First-principles data

Formula & Space group & Case & Functional & Remark & Calculated VBM–CBM gap [eV] & expt. \\
\hline
rutile-type iron(II) fluoride & - & same cell size and shape as MnF$_2$ & LDA+U & - & 2.08 & - \\
hexagonal WMoS$_4$ & No. 187 & (0001) biaxial strain, ε$_∥$ = +2%, ε$_⊥$ = 0 & GW (G₀W₀@PBE) & - & 1.10 & unstrained WMoS4 (alloy, P63/mmc): band gap 1.4 eV (photoluminescence at ambient conditions) \\
fluorite magnesium fluoride & - & - & DFT (r2SCAN) & - & 7.09 & MgF2 (P42/mnm): band gap 12.4 eV (reflectance) \\
Zr2CrN & P63/mmc & - & DFT (PBEsol) & - & 0.00 & - \\
orthorhombic NbMo$_5$ & No. 65 & +2% isotropic strain within the (001) plane & DFT (r2SCAN) & - & 0.00 & - \\
Ca3PF3 & Pm-3m & - & DFT (LDA) & - & 2.07 & - \\
trigonal TiMoN$_2$ & No. 164 & P$\bar{3}$m1-ordered, unlike-pair fraction 62% & DFT (PBE) & - & 0.00 & - \\
Sn2STe & Pm & on the lattice of Ge2STe & HSEsol & - & 0.00 & - \\
hexagonal Cu$_2$AsCl & No. 187 & - & PBE+D3 & - & 0.00 & - \\
MoSSe & - & sheet, uniaxial strain ε$_{yy}$ = +0.8%, y in-plane and ⊥ shortest lattice vector & HSE06@PBE & - & 2.23 & - \\
Ca2HfTeO6 & C2/m & - & DFT (PBE) & - & 2.16 & - \\
Ti2Si3C5 & P3m1 & - & DFT (r2SCAN) & - & 1.46 & - \\
trigonal Zr$_3$S$_4$Se$_2$ & No. 164 & - & hybrid DFT (HSE06) & - & 1.22 & - \\
orthorhombic CdHgPBr & No. 25 & +1% [010] uniaxial strain & HSE06@PBE & - & 1.64 & - \\
TaW2MoSe8 & P3m1 & -2.4% biaxial strain in the (0001) plane & DFT (LDA) & - & 0.00 & - \\
Ni2CuSb & Fm-3m & - & WC & - & 0.00 & - \\
orthorhombic CdZnSeO & No. 24 & - & rev-vdW-DF2+U & doubtful: the gap is so narrow that the bands may be crossed or inverted & 0.10 & - \\
rock-salt NaBr & Fm-3m & - & GW (G₀W₀@PBE) & - & 6.68 & band gap 7.5 eV (rock-salt, approximate) \\
delafossite copper scandium oxide & No. 166 & - & GW (G₀W₀@PBE) & - & 3.49 & optical gap 3.88 eV (3-layer polytype, powder, UV-vis absorption spectra) \\
orthorhombic Hf$_2$SnGeO$_8$ & No. 65 & +1.5% isotropic strain within the (010) plane & DFT (PBE) & - & 1.81 & - \\
orthorhombic Li$_5$PS$_4$Cl$_2$ & No. 38 & - & GW (G₀W₀@PBE) & - & 4.69 & - \\
HfMoFe2Sb2 & R3m & +1% biaxial strain in the (0001) plane & DFT (PBE) & - & 0.42 & - \\
orthorhombic MnFe$_2$PtPd$_8$ & No. 25 & same cell size and shape as MnFe$_2$PtNi$_8$ & DFT (PBEsol) & - & 0.00 & - \\
AsSbSeTe$_2$ & - & sheet & HSEsol & - & 0.90 & - \\
spinel zirconium(IV) nitride & - & same cell size and shape as Sn$_3$N$_4$ & DFT (LDA) & doubtful & 0.40 & unstrained Zr3N4 (phase not stated): band gap 2.2 eV (approximate value) \\
TiSnS2Se2 & - & sheet, +4.5% biaxial strain in its plane & DFT (PBE) & - & 0.00 & - \\
NbPt3Se8 & P2/m & - & PBE+D3(BJ) & - & 0.00 & - \\
MnFeNi2 & P4/mmm & - & WC & - & 0.00 & - \\
monoclinic In$_4$Ga$_2$P$_3$As$_3$ & No. 8 & -0.75% [001] uniaxial strain & DFT (r2SCAN) & - & 0.70 & - \\
hexagonal Ba$_3$ZrRu$_2$O$_9$ & No. 194 & (0001) biaxial strain, ε$_∥$ = -3.6%, ε$_⊥$ = 0 & DFT (PBEsol) & - & 0.00 & - \\
MgHgSeTe & Pmm2 & - & PBEsol+D3 & - & 0.68 & - \\
rhombohedral WMo & No. 146 & -1.2% isotropic strain within the (10$\bar{1}$0) plane & DFT (r2SCAN) & - & 0.00 & - \\